{"compound": "Ga4N3Sb", "space_group": "P3m1, trigonal", "method": "r2SCAN", "ρ [g/cm³]": 5.909, "mean nearest-neighbor separation [angstrom]": 2.047, "lattice constant a [angstrom]": 3.172, "c-axis lattice parameter [angstrom]": 14.27, "avg. NN distance at the Sb site (4 neighbors) [angstrom]": 3.056}
{"compound": "gamma′-tetranickel nitride", "method": "r2SCAN", "remark": "doubtful: it includes the strain energy of another functional's geometry", "formation energy from the elements [eV per atom]": 0.07}
{"compound": "ordered Mg0.5Zn0.5O", "space_group": "P4/mmm, tetragonal", "system": "under biaxial strain of +2% in the (001) plane", "method": "rigid-ion Morse (force field)", "volume [Å3/atom]": 9.5}
{"compound": "Si2GeSn", "space_group": "Pm", "system": "+3% biaxial strain in the (010) plane", "method": "PBE", "longest Si–X distance (X = first-shell neighbor) [angstrom]": 2.722, "strain along the (010) plane normal [%]": -1.501}
{"compound": "CuAu-ordered In0.5Ga0.5P", "space_group": "P-4m2, tetragonal", "method": "PBEsol", "electron effective mass m* [m_0]": 0.08, "measured": "In0.5Ga0.5P (alloy, F-43m): electron mass = 0.092 m_e (film, optically detected cyclotron resonance)"}
{"compound": "VTa2N3", "space_group": "P-6, hexagonal", "system": "(0001) in-plane biaxial strain of -2.25%, no out-of-plane cell relaxation", "method": "LDA", "mean nearest-neighbor separation [angstrom]": 2.009, "shortest center-to-vertex distance in the V coordination polyhedron [angstrom]": 2.026, "longest V–X distance (X = first-shell neighbor) [angstrom]": 2.026}
{"compound": "Ga2PN", "space_group": "P-4m2, tetragonal", "method": "PBE", "ρ [g/cm³]": 4.797, "mean nearest-neighbor separation [angstrom]": 2.127, "lattice constant a [angstrom]": 3.566, "c-axis lattice parameter [angstrom]": 5.019, "avg. NN distance at the Ga site (4 neighbors) [angstrom]": 2.187}
{"compound": "Al4ZnMgO8", "space_group": "Cm, monoclinic", "system": "under biaxial strain of -0.75% in the (001) plane", "method": "PBE", "electron effective mass m* [m_0]": 0.35}